Simulation summary

According to r²SCAN+U, LaBiMoO6 (Pcca) has a volume of 15 Å³ per atom.
At the GGA-PBE level, CsHgAs (Cmcm) shows a net moment of 0.0 μB per atom.
At the HSE level, CsHg2GaF6 (I-4) shows an energy of formation of -2.1 eV per atom.
According to r²SCAN, IO2 (iodine dioxide) (P2_1/c) has a calculated least direct gap of 2.22 eV.
Experimentally, CaIn2S4 (Fd-3m) has an optical gap of 2.03 eV (powder, direct, hydrothermal microspheres, UV-Vis DRS Tauc plot). At the r²SCAN level, cubic calcium indium sulfide shows a calculated band gap of 2.3 eV.
Experimentally, LaMnO3 (Pnma) has a formation enthalpy of -1425 kJ/mol (298.15 K, experimental standard enthalpy). According to r²SCAN+U, LaMnO3 (lanthanum manganite) (C2/c) has an energy of formation of -3.0 eV per atom.
At the r²SCAN level, MgBe3O4 (P6_3mc) shows a density of 3.00 g/cm³ and a cohesive energy of 5.93 eV/atom.
In the lab, La2O3 (P-3m1) shows a band gap of 5.4 eV (single crystal, optical absorption edge). At the HSE level, hexagonal La2O3 (P-3m1) shows a calculated band gap of 5.3 eV.
At the HSE level, TlCuZnS2 (I-4m2) shows a calculated least direct gap of 1.92 eV.
According to GGA-PBE, TiPd2 (P6_422) has a net moment of 0.0 μB per atom.
According to r²SCAN, YAuGe (P-6m2) has a net moment of 0.0 μB per atom.
According to r²SCAN+U, KNiInF6 (P-31c) has a volume of 16 Å³ per atom.
At the optB86b-vdW level, Si(BO3)Cl (R-3) shows a net moment of 0.0 μB per atom.
According to r²SCAN, CuMnO3 (Cm) has a largest atomic moment of 2.41 μB, a magnetisation of 0.51 T and a lead of parallel spins over the best other order of -7 meV per magnetic atom.
At the r²SCAN+rVV10 level, PbYCl5 (Cc) shows a calculated least direct gap of 4.05 eV.
According to r²SCAN, Cs3NaPd2H4 (Cmcm) has a net moment of 0.0 μB per atom.
At the r²SCAN level, CaNi4Cu (P-6m2) shows an energy of formation of -0.1 eV per atom.
According to r²SCAN, TlCuMnF6 (C2/c) has a volume of 15 Å³ per atom.
At the r²SCAN level, ThMoPd6 (P6_3/mmc) shows an energy of formation of -0.4 eV per atom.
When LaPO4 (P21/c) is measured, the volume is 12.74 Å³/atom (diffraction). According to r²SCAN, rhabdophane-type lanthanum phosphate has a volume of 16 Å³ per atom.
According to r²SCAN, Cu3Co3O8 (P-4m2) has an energy of formation of -1.0 eV per atom.
When SbCl5 (P63/mmc) is measured, the volume is 31.50 Å³/atom (diffraction). According to r²SCAN+D4, SbCl5 (antimony pentachloride) (P6_3/mmc) has a volume of 31 Å³ per atom.
According to r²SCAN, Li2B2O3F2 (R32) has a volume of 9 Å³ per atom.
At the r²SCAN with independent particles and HSE06's gap, at long wavelengths level, CaAlF5 (calcium pentafluoroaluminate) (Pnma) (gap: HSE06, wavelength: 589, thickness: 500) shows a long-wave refractive index by independent particles of 1.38 and a long-wave birefringence by independent particles of 0.004.
According to r²SCAN+rVV10, Ca2ThI6 (P3m1) has a volume of 39 Å³ per atom.
According to r²SCAN+U+rVV10, ZrMoBr2Cl6 (P2) has an energy of formation of -1.4 eV per atom.
At the r²SCAN+U level, MnHf2Cl6 (P-3m1) shows a density of 5.18 g/cm³ and an energy above competing phases of 78 meV/atom.
At the r²SCAN level, Lu4Hf4Ni2Al9 (P-6m2) shows a volume of 18 Å³ per atom.
According to GGA-PBE, Cs3K2NaSb2 (Pmc2_1) has an energy of formation of -0.4 eV per atom.
At the r²SCAN level, CuCd2ScTe4 (R3m) shows a net moment of 0.0 μB per atom.
At the r²SCAN+rVV10 level, CsLuHf2O6 (P-31m) shows a volume of 20 Å³ per atom.
Experimentally, HgCl (I4/mmm) has a density of 7.15 g/cm³ (tetragonal, 293 K) and a cohesive energy of 631.21 kJ/mol for Hg2Cl2 (enthalpy of atomisation at 298.15 K). At the r²SCAN+rVV10 level, calomel (mercurous chloride) shows a density of 7.32 g/cm³, an energy above competing phases of -105 meV/atom and a cohesive energy of 1.77 eV/atom.